Simulation summary

When cubic diamond (C) is calculated with GGA-PBEsol, the cell volume per atom is 5.6 Å^3/atom. As measured, it has a volume of 5.67 Å³/atom (diffraction).